Simulation summary

Q: What does HSE06 give for orthorhombic ordered CsBr₀.₇₅I₀.₂₅ in Cmmm, No. 65 (cell parameters taken from Fr₄Br₃I)?
A: The calculated lowest direct band-gap energy E_dir is 4.874 eV.

Q: What does HSE06 give for trigonal RbCsCd₂As₂ (rubidium cesium cadmium arsenide) in P-3m1, No. 164 (cell parameters taken from RbCsZn₂As₂)?
A: The calculated lowest direct band-gap energy E_dir is 0.656 eV.

Task: estimate the LDA result for monoclinic WCs₂O₂S₂ in C2/c, No. 15 (-2.25% (001) biaxial strain).
Answer: calculated lowest direct band-gap energy E_dir 2.787 eV

Q: What does PBEsol give for MgCN2 in P63/mmc (+4.5% shear strain between [1-100] and [0001])?
A: The calculated lowest direct band-gap energy E_dir is 3.986 eV.

Task: estimate the DD-RSH-CAM+SOC result for β-Lu₂Si₂O₇.
Answer: calculated lowest direct band-gap energy E_dir 8.699 eV
As measured, it has an optical gap of 7.15 eV (10 K, exciton peak in synchrotron VUV luminescence excitation).

Task: estimate the HSE06 result for trigonal Zn₅MgS₃Se₃ in P3m1, No. 156.
Answer: calculated lowest direct band-gap energy E_dir 2.802 eV

Task: estimate the TASK result for orthorhombic Zn₄SSe₂Te in Pmm2, No. 25.
Answer: calculated lowest direct band-gap energy E_dir 2.504 eV

Task: estimate the LDA result for HgTl2PbBr4 in C2/m (-2.25% biaxial strain in the (010) plane).
Answer: calculated lowest direct band-gap energy E_dir 2.021 eV

Task: estimate the evGW@r²SCAN result for orthorhombic SiSSe in Ima2, No. 46 (under an applied pressure of 2 GPa).
Answer: calculated lowest direct band-gap energy E_dir 4.558 eV

Task: estimate the SCAN result for MgPbZnSe3 in P3m1.
Answer: calculated lowest direct band-gap energy E_dir 1.548 eV

Q: What does GW (G0W0@HSE06) give for trigonal Se?
A: The calculated lowest direct band-gap energy E_dir is 2.080 eV.
In experiments on it, the smallest direct gap is 1.95 eV (at an unstated temperature).

Q: What does GW (G0W0@PBE) give for orthorhombic K₂PtS₂ (potassium platinum sulfide) in Cmc2₁, No. 36 (under an applied pressure of 2 GPa)?
A: The calculated lowest direct band-gap energy E_dir is 3.109 eV.

Q: What does HSE06 give for monoclinic Tl₃TeBr in C2/m, No. 12 (biaxially strained by +3% in the (100) plane, cell otherwise fixed)?
A: The calculated lowest direct band-gap energy E_dir is 1.205 eV, the strain-induced change in total energy is 6.111 meV per atom and the half-trace of the in-plane stress tensor (compression negative) is 0.772 GPa.

Task: estimate the HISS+SOC result for rock-salt SrO in Fm-3m.
Answer: calculated lowest direct band-gap energy E_dir 5.587 eV
Experimentally, SrO (Fm-3m) has a smallest direct gap of 5.79 eV (NaCl structure, 2 K, at X).

Q: What does HSE06 give for rhombohedral Cd₂Li₂PAs in R3m, No. 160?
A: The calculated lowest direct band-gap energy E_dir is 1.019 eV.

Task: estimate the HSEsol result for trigonal Cd₃MgSeTe₃ in P3m1, No. 156 (uniaxial strain ε = -0.75% along [11-20]).
Answer: calculated lowest direct band-gap energy E_dir 1.337 eV, strain-induced change in total energy 0.232 meV per atom and applied uniaxial stress (σ > 0 for tension) -0.311 GPa